| crystal | space group | case | method | remark | result | measured |
|---|---|---|---|---|---|---|
| CsLaZnS3 | No. 63 | - | G0W0 with spin-orbit coupling | - | computed electronic band gap 4.2 eV | - |
| Ba3MgTa2O9 | No. 194 | - | hybrid DFT (HSE06) | - | computed electronic band gap 5.1 eV | - |
| SmOF | No. 166 | - | the Hubbard-I limit (on PBEsol, with multiplets scaled to measurement) | - | valency of the f-element ion within the Hubbard-I approximation 3; valence-band-to-f charge-transfer energy in the Hubbard-I approximation 5.0 eV | - |
| HfMn | No. 227 | - | DFT (r2SCAN) | the magnetic order is undecided | largest atomic magnetic moment 3.18 Bohr magnetons; saturation magnetic polarisation Js 0.00 T; spin polarization ratio at the Fermi energy (absolute value) 2 % | - |
| RbCu3Te2 | No. 12 | - | hybrid DFT (HSE06) | - | computed electronic band gap 1.1 eV | - |
| Ti8C4N | No. 166 | - | DFT (r2SCAN) | - | formation enthalpy -1.0 eV atom⁻¹ | - |
| Fe3Co4 | No. 139 | - | DFT (r2SCAN) | - | density 8.45 g cm⁻³; energy above the lowest-energy combination of other phases -1 meV/atom; cohesive energy 4.89 eV atom⁻¹; density of states at the Fermi level 0.37 per eV per atom | - |
| Ti2ZnC | No. 194 | (10-10) face | DFT (LDA) | - | surface energy γ 1.9 J/m2 | - |
| AgZnInSe3 | No. 8 | - | HSE06 with spin-orbit coupling where it matters, at 300 K | - | hole density-of-states effective mass (HSE06) 1.68 mₑ | - |
| PdSe | No. 135 | N_{i} defect | the study of a defect (r2SCAN, against HSE06's band edges) | - | formation energy of the defect with the Fermi level at mid-gap, under growth conditions that favour it 4.06 eV; interstitial E_f at EF = Eg/2 (elemental chemical potential) 3.03 eV | - |
| SrY2O4 | Pnma | - | DFT (r2SCAN) | - | mean linear thermal expansion coefficient at 300 K within the full quasi-harmonic approximation (r2SCAN) 10.7 ppm/°C; fraction of the positive contribution to thermal expansion canceled by modes with negative Grüneisen parameters at 300 K (r2SCAN) 0.00 % | linear thermal expansion coefficient = 10.8 10⁻⁶/K (298 to 1273 K) |
| Sr2AuP | P21/m | Co on Au's site | the study of a defect (r2SCAN+rVV10, against HSE06's band edges) | - | formation energy of the defect with the Fermi level at mid-gap, under growth conditions that favour it 1.52 eV | - |
| Y8Al7SbO24 | No. 2 | - | r2SCAN, harmonic | - | lowest optical phonon frequency ω_opt(Γ) in r2SCAN (< 0 if imaginary) 67 cm^-1; frequency of the top phonon branch at Γ at the r2SCAN level, ignoring LO-TO splitting 737 cm^-1; softest cell-doubling zone-boundary phonon in r2SCAN (imaginary frequencies given as negative) 44 cm^-1; frequency of the most unstable phonon mode from r2SCAN (negative, or 0 if all modes are stable) 0 cm^-1; maximum phonon wavenumber at the r2SCAN level 800 cm^-1; average phonon frequency (r2SCAN) 372 cm^-1 | - |
| LuPt2Cu3 | P6/mmm | (21-31) surface | r2SCAN+rVV10 | - | vacuum work function 4.5 eV | - |
| defect chalcopyrite HgGa2Te4 | No. 82 | - | DFT (r2SCAN) | - | bulk modulus K 31 GPa | - |
| AgCd2InS4 | Pmn21 | - | G0W0@r2SCAN (with r2SCAN's spin-orbit coupling added) | - | computed lowest direct energy gap at the G0W0 level including spin–orbit interaction 1.97 eV; smallest vertical gap minus band gap by single-shot GW including spin-orbit effects 0.00 eV | - |
| PtSi3P2 | No. 1 | - | r2SCAN+rVV10 | - | density 5.54 g cm⁻³; energy above the lowest-energy combination of other phases -59 meV/atom; cohesive energy 5.07 eV atom⁻¹ | - |
| HfO2 | No. 29 | (111) face | DFT (r2SCAN) | - | surface energy γ 1.5 J/m2 | - |
| Mg2CdSe3 | Cc | - | r2SCAN+rVV10 | - | density 4.12 g cm⁻³; energy above the lowest-energy combination of other phases 14 meV/atom; cohesive energy 3.38 eV atom⁻¹ | - |
| HoNiIr | No. 74 | - | DFT (r2SCAN) | - | density 14.27 g cm⁻³; energy above the lowest-energy combination of other phases -13 meV/atom; density of states at the Fermi level 0.81 per eV per atom | - |
| TbLu | No. 187 | - | DFT (r2SCAN) | 4f moments left out | largest atomic magnetic moment 0.35 Bohr magnetons; saturation magnetic polarisation Js 0.22 T; spin polarization ratio at the Fermi energy (absolute value) 3 %; E(lowest non-FM order) − E(FM) 5 meV per magnetic atom | - |
| Cu2HfSe3 | No. 9 | - | DFT (r2SCAN) | - | formation enthalpy -0.7 eV atom⁻¹ | - |
| monoclinic Co4Al13 | C2/m | - | DFT (r2SCAN) | - | mean E_vac for a set of vacancies 0.21 eV | - |
| LuSF | No. 166 | (01-18) face | DFT (r2SCAN) | - | surface energy γ 0.8 J/m2 | - |